When TaMoRhPt in Pmmm is calculated with PET-OMat-S (machine-learned potential), the volume is 15.6 Å³ per atom.
When KGaGeS4 in I-4 is calculated with DFT-r2SCAN, the energy of formation is -0.88 eV per atom.
We ran DFT-PBEsol on L10 VPt (-2% uniaxial strain along [001]) (remark: without LO-TO splitting) and found that its top optical phonon is 244 cm⁻¹.
When Sc4SnN2S in P-6m2 is calculated with DFT-PBEsol, the elastic constant C33 is 258.2 GPa, the elastic constant C44 is 91.06 GPa, the Poisson's ratio (Hill average) is 0.214, the longitudinal speed of sound in a polycrystal is 7.217 km/s, the transverse speed of sound in a polycrystal is 4.353 km/s and the elastic Debye temperature is 577.9 K.
We ran TPSSh on LiSr₂CuAs₂ in P6̄m2 and found that its calculated band gap is 1.08 eV.
We ran vdW-DF2 on Cs₃SO₄H in P4̄3m (on the lattice of Cs3SO4F) and found that its lowest optical phonon at the zone centre (negative if imaginary) is -35.16 cm⁻¹.
We ran LAK on CsLiCdSe₂ in I4̄m2 and found that its energy of formation is -1.23 eV per atom.
Measurements on WSnO4 (Pnna) find a volume of 13.65 Å³/atom (diffraction). When WSnO4 in P213 is calculated with DFT-HSE06, the volume is 18.2 Å³ per atom.
When KAg₂Cl₃ in Immm is calculated with GAM, the energy of formation is -1.06 eV per atom.
We ran DFT-HSE06 on LuPtGe₃ in I4mm and found that its density of states within about 0.2 eV of the Fermi level is 0.239 states/eV per atom.
We ran WC on Pt₆Al₂B in Fm3̄m and found that its calculated band gap is 0.00 eV.
When Co₄Rh in I4/m is calculated with DFT-HSE06, the density of states within about 0.2 eV of the Fermi level is 0.452 states/eV per atom, the spin polarisation near the Fermi level is -50.00 % and the largest spin moment on one atom is 2.103 μB.
We ran PET-MAD-S 1.6 (machine-learned potential) on Pb₃CdTe₄ in P4/mmm and found that its volume is 33.5 Å³ per atom.
When Sr₂In in I4/mmm is calculated with PET-MAD-S 1.6 (machine-learned potential), the lowest optical phonon at the zone centre (negative if imaginary) is 72.92 cm⁻¹.
When HfGeO₄ in Pmmm is calculated with DFT-r2SCAN (remark: without LO-TO splitting), the top optical phonon is 899 cm⁻¹.
When CaNi₂GaSi in I4mm is calculated with LAK, the calculated band gap is 0.00 eV.